We ran BLYP on TiCuZnAl (space group Pmmm) and found that its volume per atom is 15.3 Å3/atom.

When Mo$_{3}$S$_{5}$Se (space group R3, rhombohedral) is calculated with rVV10, the volume per atom is 19.5 Å3/atom.

When RhPdCuAl (space group F$\bar{4}$3m, cubic) ((111) in-plane biaxial strain of +2%) is calculated with PBEsol, the volume per atom is 13.4 Å3/atom.

When LuPt$_{2}$Al$_{3}$ (space group P6/mmm, hexagonal) is calculated with r2SCAN, the volume per atom is 17.0 Å3/atom.

We ran PET-OMat-S (machine-learned potential) on monoclinic Ga$_{2}$O$_{3}$ and found that its volume per atom is 11.0 Å3/atom. Experimentally, it has a volume of 10.44 Å³/atom (273 K, diffraction).

When In$_{2}$S$_{2}$Se (space group Cc, monoclinic) is calculated with r2SCAN+SOC, the volume per atom is 28.2 Å3/atom.

When Ba3P2O2Te6 (space group P-3m1) is calculated with r2SCAN, the volume per atom is 35.1 Å3/atom.

When InGeTe$_{2}$ (space group R$\bar{3}$m, rhombohedral) (-1% uniaxial strain parallel to [1$\bar{1}$00]) is calculated with r2SCAN+SOC, the volume per atom is 28.3 Å3/atom.

When CaRu$_{2}$GeAs (space group I4mm, tetragonal) ((100) in-plane biaxial strain of +1%) is calculated with optB88-vdW, the volume per atom is 18.8 Å3/atom.

We ran LDA on Rb$_{2}$NaP (space group P6$_{3}$/mmc, hexagonal) and found that its volume per atom is 30.9 Å3/atom.

When ordered In$_{0.25}$Al$_{0.75}$Sb$_{0.5}$P$_{0.5}$ (space group P3m1, trigonal) is calculated with PBEsol, the volume per atom is 25.8 Å3/atom.

When YScSbAsO8 (space group I-4m2) is calculated with MACE-MPA-0 (machine-learned potential), the volume per atom is 13.5 Å3/atom.

We ran PBEsol on Ti$_{2}$WRh (space group P4/mmm, tetragonal) and found that its volume per atom is 14.9 Å3/atom.

We ran optB86b-vdW on ScPdCuGe$_{2}$ (space group I$\bar{4}$m2, tetragonal) ((001) in-plane biaxial strain of -2.4%) and found that its volume per atom is 16.2 Å3/atom.

We ran HSE06 on ordered Na$_{0.5}$Li$_{1.5}$BeS$_{2}$ (space group Cm, monoclinic) and found that its volume per atom is 15.7 Å3/atom.

We ran HSE06 on InScAl3N5 (space group R3m) (-1.2% uniaxial strain along [0001]) and found that its volume per atom is 12.1 Å3/atom.